Calculated properties

We ran PET-OMAD-S (machine-learned potential) on Sn6Si3Ge (space group R3m, no. 160) (under 3 GPa) (remark: without LO-TO splitting) and found that its top zone-centre optical mode is 372 cm^-1.
We ran AM05 on Sr2Mg2Ag4AlIn3 (space group Cm, no. 8) and found that its mean density of states in a window of roughly ±0.4 eV centred on EF is 0.418 states/eV per atom.
We ran PET-OMAD-S (machine-learned potential) on CdHgTe2 (space group P-4m2, no. 115) (under 8 GPa) and found that its mean atomic volume is 30.0 Å3/atom.
When RbAuF6 (space group R-3m) is calculated with r²SCAN (remark: doubtful), the effective mass of electrons is 3.15 m0.
We ran r²SCAN+D3(BJ) on InGaSe2 (space group P3m1) and found that its computed electronic band gap is 0.91 eV.
We ran PBEsol on Li2SiF6 (space group P-31m) and found that its lowest zone-centre optic mode frequency (negative when imaginary) is 153.0 cm^-1, its one-third of the trace of the high-frequency dielectric tensor is 2.072, its directionally averaged long-wavelength refractive index is 1.440 and its birefringence (ne − no) is 0.001.
We ran AM05 on CaPt3Cu2 (space group P6/mmm, no. 191) (remark: doubtful) and found that its mean density of states in a window of roughly ±0.2 eV centred on EF is 0.544 states/eV per atom.
We ran r²SCAN on Ru2NiAl3 (space group P-3m1, no. 164) (remark: without LO-TO splitting) and found that its top zone-centre optical mode is 362 cm^-1.
When Zr3CuZn2 (space group P4mm, no. 99) is calculated with PBEsol, the mean density of states in a window of roughly ±0.2 eV centred on EF is 0.875 states/eV per atom, the Drude ħω_p (rms average over x, y and z) is 3.658 eV, the in-plane Drude plasma frequency is 3.722 eV, the c-axis unscreened plasma energy is 3.526 eV, the orientationally averaged ρλ figure of merit is 15.12 10⁻¹⁶ Ω m² and the ρλ perpendicular to the c-axis is 13.48 10⁻¹⁶ Ω m².
When Ag2NbAsO6 (space group P-1, no. 2) is calculated with r²SCAN, the ΔEf is -1.55 eV atom⁻¹.
We ran PBEsol on Al3NP2 (space group P6_3mc, no. 186) and found that its elastic constant C44 is 39.99 GPa, its Voigt-Reuss-Hill Poisson ratio ν_VRH is 0.302, its Vickers hardness (empirical model) is 7.079 GPa, its vL (polycrystal) is 7.992 km s⁻¹, its transverse sound velocity vt of the polycrystalline aggregate is 4.257 km s⁻¹ and its elastic Debye temperature θD is 553.0 K.
We ran r²SCAN+rVV10 on MgHgBeS3 (space group Imm2, no. 44) (under biaxial strain of -3% in the (001) plane) and found that its mean atomic volume is 19.9 Å3/atom.
When Fr2Cs3NaH6 (space group Cm, no. 8) is calculated with r²SCAN, the crystal density is 4.080 g/cc, the nearest-neighbor distance averaged over all atoms is 2.917 angstrom, the lattice parameter a is 22.52 angstrom, the cell length b is 4.418 angstrom, the lattice parameter c is 7.556 angstrom and the β (conventional cell) is 108.9 deg.
We ran PBEsol on BaRhCoAs2 (space group F222, no. 22) and found that its mean density of states in a window of roughly ±0.4 eV centred on EF is 0.753 states/eV per atom and its ω_max(Γ) of the simulation cell is 281.6 cm^-1.
When Tl3AsO4 (space group P6_3, no. 173) is calculated with r²SCAN, the static dielectric constant is 12.1.
When KNaNb2O6 (space group Pm) (-0.75% biaxial strain in the (001) plane) is calculated with PBEsol, the lowest zone-centre optic mode frequency (negative when imaginary) is 85.07 cm^-1, the one-third of the trace of the high-frequency dielectric tensor is 5.391 and the directionally averaged long-wavelength refractive index is 2.322. Experiment gives Na0.5K0.5NbO3 (alloy, Amm2) a refractive index of 2.23 (film, at 670 nm, along c, 298 K, approximate value, waveguide refractometry). Experiment gives unstrained KNaNb2O6 (alloy, Amm2) an electronic permittivity of 4.8 (99% dense, 295 K, oscillator fit to infrared reflectivity and THz spectra).